Calculated properties

Pt2CuIn in I4/mmm, no. 139 | DFT-r2SCAN | total magnetic moment per atom 0.0 Bohr magnetons per atom
Sc2NH2 in P-3m1 | anisotropic Eliashberg theory in PBEsol | anisotropic Eliashberg Tc 0.0 K
hafnium diselenide in R-3m, no. 166 | r2SCAN+D4 | highest zone-centre vibrational wavenumber excluding the longitudinal-optical (LO) shift 222 cm^-1
BiSb3O6 in P-1, no. 2 | r2SCAN, of the electrons alone, at long wavelengths | optical refractive index 2.280 | Δn 0.190
cadmium selenite in R-3, no. 148 | DFT-HSE06 | computed band gap Eg 4.1 eV
YZn2 in Imma, no. 74 | r2SCAN+rVV10, from the Fermi surface | average plasma frequency 4.12 eV
Ho2VO4(PO4) in I-4m2, no. 119 | DFT-r2SCAN | bulk modulus 151 GPa
scandium aluminate in R-3, no. 148 | DFT-r2SCAN | mean atomic volume 10 Å³ per atom; vs expt.: ScAlO3 (Pnma): volume 9.30 Å³/atom (diffraction)
Ba2Ir2I in R-3m, no. 166, wavelength: 1550, thickness: 10 | DFT-PBE | minimum principal-axis plasma energy ħω_p,min 0.66 eV | width of the transparency window above the lowest plasmon 0.00 eV | reflectivity at 1550 nm 31 % | −Re(ε)/Im(ε) at a wavelength of 1550 nm 0.00 | L* 65 | color coordinate a* 5
ZnNiF6 in P312, no. 149 | PBEsol, harmonic | lowest non-acoustic phonon frequency at Γ using the PBEsol functional (negative values denote imaginary modes) 127 cm^-1 | highest Γ-point phonon frequency without LO-TO splitting (PBEsol) 601 cm^-1 | PBEsol frequency of the softest cell-doubling mode (negative values denote imaginary modes) 69 cm^-1 | most negative imaginary-mode wavenumber calculated with the PBEsol functional (0 if none) 0 cm^-1 | upper edge of the PBEsol phonon spectrum 654 cm^-1 | ⟨ωph⟩ from PBEsol 313 cm^-1
RbCu4S3 in P4/mmm, no. 123 | DFT-r2SCAN | heat of formation -0.5 eV per atom
β-Ni3Sb, compare: mixture | DFT-PBE | PBE-optimized volume 13.07 Å³ per atom | GGA-PBE formation energy E_form -0.089 eV per atom; vs expt.: Ni3Sb (Pmmn): volume 13.02 Å³/atom (diffraction); Ni3Sb (δ, Pmmn): formation enthalpy -75.3 kJ/mol